DFT (r2SCAN) predicts that CaNi₄P₂ (P4₂/mnm) has a V/N of 12.7 Å3/atom.
r2SCAN+U+rVV10 gives MoF₄ (C2/c) a magnetization M of 0.00 μB per atom.
DFT (r2SCAN) gives ordered FeGa₁.₅Al₂.₅ (P2₁) a V/N of 16.0 Å3/atom.
DFT (r2SCAN) gives TlPd2TiO5 (Cmmm) (remark: the magnetic order is undecided) a largest site-resolved magnetic moment of 0.11 Bohr magnetons, a volume magnetization μ0M of 0.01 T, an absolute spin polarisation at the Fermi level of 10 % and an energy advantage of parallel spin alignment over the best alternative arrangement of 0.0 meV per magnetic atom.
r2SCAN+rVV10 gives AlSbO₃S (P1̄) a magnetization M of 0.00 μB per atom.
DFT (r2SCAN) predicts that HfMnNiZn2Ge4 (P3m1) has a magnetization M of 0.01 μB per atom.
r2SCAN+rVV10 predicts that ScB3S6 (P-6c2) has a magnetization M of 0.00 μB per atom.
r2SCAN+rVV10 gives ScS₂ (P2₁/c) a ΔEf of -1.71 eV atom⁻¹.
DFT (r2SCAN) predicts that K₂MnAgH₆ (Fm3̄m) has a magnetization M of 0.40 μB per atom.
r2SCAN+U predicts that CuO (P4₂/m) has a magnetization M of 0.00 μB per atom.
DFT (r2SCAN) gives TaF (P1̄) a V/N of 15.4 Å3/atom.
DFT (r2SCAN) gives Na₂CoAlO₄ (P2/c) a V/N of 9.3 Å3/atom.
DFT (r2SCAN) predicts that Rb3Al2(NO2)F10 (Pmm2) has a magnetization M of 0.00 μB per atom.
DFT (r2SCAN) predicts that Fe6C (C2/m) has a V/N of 10.9 Å3/atom.
r2SCAN+rVV10 gives the (0001) facet of AgSbTe (P3m1) a surface energy σ of 0.26 J/m².
DFT (r2SCAN) gives the (112) facet of orthorhombic Fe₂P a surface energy σ of 1.54 J/m².
DFT (r2SCAN) predicts that Li2AlV3S8 (C2/m) has a largest site-resolved magnetic moment of 1.32 Bohr magnetons, a volume magnetization μ0M of 0.19 T, an absolute spin polarisation at the Fermi level of 100 % and an energy advantage of parallel spin alignment over the best alternative arrangement of 5.7 meV per magnetic atom.
r2SCAN+U predicts that MnSeO3 (Pnma) has a density ρ of 4.87 g/cm³ and a formation energy ΔEcp relative to the most competing phases of 10 meV/atom.
r2SCAN+U+rVV10 predicts that Bi₂CuCoO₆ (Pnma) has a calculated minimum direct band gap of 0.46 eV.
DFT (r2SCAN) gives LaCu2InO5 (Pna21) a V/N of 13.4 Å3/atom.
r2SCAN+U+rVV10 gives TiTaF7 (C2/m) (remark: the magnetic order is undecided) a magnetization M of 0.11 μB per atom.
DFT (r2SCAN) predicts that the (100) facet of BiO₂ (C2/c) has a surface energy σ of 0.67 J/m².
DFT (r2SCAN) gives α-B (R-3m) a ΔEf of 0.00 eV atom⁻¹. As measured, B (amorphous) has a formation enthalpy of 0.9 kcal/mol (298.15 K, relative to beta crystalline boron).
DFT (r2SCAN) predicts that the (112̄2) facet of ZrSi₂O₆ (P3̄1m) has a surface energy σ of 1.58 J/m².
DFT (r2SCAN) predicts that Fe₃CoN (P4/mmm) has a V/N of 10.7 Å3/atom.
DFT (r2SCAN) gives the (051) facet of SrTh₂H₆ (Immm) a surface energy σ of 0.94 J/m².
DFT (r2SCAN) gives tetragonal LiYO₂ a V/N of 12.8 Å3/atom. As measured, LiYO2 (P21/c) has a volume of 12.87 Å³/atom (diffraction).
DFT (r2SCAN) predicts that Cr₂Cu₅Ga₃ (Pmmm) has a ΔEf of -0.01 eV atom⁻¹.
DFT (r2SCAN) gives the (100) surface of CdTeO2F2 (I41md) an E_vac − E_VBM of 7.58 eV.
DFT (r2SCAN) predicts that MoIr (P4/mmm) (no spin) has a density ρ of 16.22 g/cm³, a cohesion energy of 6.69 eV atom⁻¹ and an electronic density of states at the Fermi level N(EF) of 0.45 per eV per atom.
DFT (r2SCAN) gives CoBe₄Al (F4̄3m) a shear modulus of elasticity of 176 GPa and a Young's modulus (Y) of 386 GPa.
r2SCAN+U predicts that LiCoBr₂F (P2₁/m) has a V/N of 19.3 Å3/atom.